LAK run on Pb₂SrZr₃O₉ in No. 123 (remark: doubtful) finished: hole mass (harmonic mean over directions) = 1.614 m_e
PBE+D3(BJ) run on 3R-WS2 in R3m finished: hole mass (harmonic mean over directions) = 0.623 m_e; vs measured: WS2 (single-layer 2H, P63/mmc): hole mass 0.45 m_e (monolayer, doped, 85 K, ARPES)
DFT-PBEsol run on AlInGa₂S₆ in No. 146, +1.8% shear strain between [0001] and [1-100] (remark: doubtful) finished: hole mass (harmonic mean over directions) = 0.627 m_e
DFT-PBEsol run on Li₂YTe₂F in No. 65 finished: hole mass (harmonic mean over directions) = 0.452 m_e